Calculated properties

We ran a Pourbaix diagram (r2SCAN, with tabulated energies of ions and oxides) on AlPdMg (space group Pnma, no. 62) (pH: 7) and found that its energy above the Pourbaix hull at pH = 7 and E = 1.23 V is 4.65 eV per atom, its dissolved plus gaseous atom fraction on an O- and H-free basis (pH = 7, E = 1.23 V) is 33 % and its PBR based on oxygen-containing solid products (pH 7, 1.23 V) is 1.4.

When Cs3Ta3O12B2 (space group P31m, no. 157) is calculated with HSE, the computed minimum direct energy gap is 4.42 eV.

When NaK2BN2 (space group C2/m, no. 12) is calculated with the Wannier-Mott model (on r2SCAN's masses and permittivity), the effective Bohr radius of the Mott-Wannier exciton is 3.2 Å and the Wannier-Mott exciton binding energy is 0.721 eV.

We ran r2SCAN with spin-orbit coupling on PbHgSiS4 (space group I-4) and found that its CBM spin splitting (r2SCAN) is 643 meV, its uniaxial share of the spin texture around the valence band maximum, calculated with r2SCAN is 50 %, its r2SCAN spin splitting at the valence band maximum is 5 meV, its linear-in-k spin-splitting parameter of the valence band edge from r²SCAN is 0.16 eV Å and its r2SCAN VBM valley splitting is 0.000 meV.

When AgKSb (space group P6_3/mmc, no. 194) is calculated with GGA-PBEsol, the enthalpy of formation is -0.17 eV per atom.

We ran r2SCAN+rVV10 on PtCuAsS2 (space group Cmc2_1, no. 36) and found that its density ρ is 7.63 g cm⁻³, its formation energy with respect to competing phases is -49 meV atom⁻¹, its cohesive energy of the solid is 4.38 eV per atom and its DOS at EF is 0.03 per eV per atom. Experiment gives PtCuAsS2 (daomanite, Ama2) a density of 7.57 g/cm³.

We ran r2SCANh on Cr2NiSe2S2 (space group C2/m, no. 12) and found that its Eg (r2SCANh) is 1.30 eV and its difference between the direct and fundamental band gaps (r2SCANh) is 0.20 eV.

We ran GGA-PBEsol on TiAl3-type Pt3Ta and found that its ρ(300 K) is 12.3 μΩ-cm.